{"formula": "Mg₈GaSb₇F₄₀", "sg": "P1", "xc": "r²SCAN", "volume per atom [Å^3/atom]": 13.5}
{"formula": "Ba₁₂La₈Ti₈Nb₇SbO₆₀", "sg": "P3m1", "xc": "r²SCAN", "net spin moment [μ_B/atom]": 0.00}
{"formula": "ordered Cd₀.₅Zn₀.₅Se", "sg": "I4̄2d", "xc": "HSE", "theoretical Eg (direct) [eV]": 1.86, "theoretical energy gap including spin-orbit interaction [eV]": 1.73, "measured": "Cd0.5Zn0.5Se (alloy, F-43m): band gap 2.1 eV (experimental value quoted from Adachi's 2009 compilation)"}
{"formula": "Bi₆VO₁₂", "sg": "R3̄", "xc": "r²SCAN", "G-modulus [GPa]": 25, "Young's modulus [GPa]": 69}
{"formula": "Y₃Tl", "sg": "Pm3̄m", "case": "(211) face", "xc": "r²SCAN", "vacuum work function [eV]": 3.27}
{"formula": "zinc-blende gallium bismide", "case": "(110) face", "xc": "r²SCAN", "E_surf [J/m²]": 0.41}
{"formula": "YNi₃Si₂", "sg": "C2/m", "case": "(113̄) face", "xc": "r²SCAN", "E_surf [J/m²]": 1.72}
{"formula": "NOClF4", "sg": "I4cm", "xc": "DD-r2SCANH", "Eg^dir − Eg (DD-r2SCANH) [eV]": 0.00}